Calculated properties

spinel CdCr₂S₄ in Fd3̄m; PBE+U; a-axis lattice constant 10.388 Å [experimental value: a = 10.21 Å (spinel)]
α-Cd₃P₂ in P4₂/nmc; r²SCAN0; a-axis lattice constant 8.760 Å; c 12.301 Å [experimental value: a = 8.754, c = 12.267 Å (diffraction)]
tetragonal RbSn₂Br₅ in I4/mcm; vdW-DF2; a-axis lattice constant 8.799 Å; c 14.920 Å [experimental value: a = 8.433, c = 14.735 Å (tetragonal, (NH4)Pb2Br5 type, 295 K, neutron powder diffraction)]
BeTe in F-43m; HSEsol; a-axis lattice constant 5.600 Å [experimental value: a = 5.622 Å]
o-SiP; r²SCAN+D4; a-axis lattice constant 3.514 Å; unit-cell edge length b 20.482 Å; c 13.855 Å [experimental value: a = 3.526, b = 20.563, c = 13.666 Å (293 K, diffraction, on the paper's own axes)]
orthorhombic YCu₂ in Imma; revPBE; a-axis lattice constant 4.314 Å; unit-cell edge length b 6.936 Å; c 7.439 Å [experimental value: a = 4.308, b = 6.891, c = 7.303 Å (diffraction, on the paper's own axes)]
B33 HfPt in Cmcm; r²SCAN+rVV10; a-axis lattice constant 3.360 Å; unit-cell edge length b 10.287 Å; c 4.271 Å
karrooite (MgTi₂O₅); HSE06 hybrid DFT; a-axis lattice constant 3.716 Å; unit-cell edge length b 9.701 Å; c 10.001 Å [experimental value: a = 3.745, b = 9.749, c = 9.991 Å (powder XRD, on the paper's own axes)]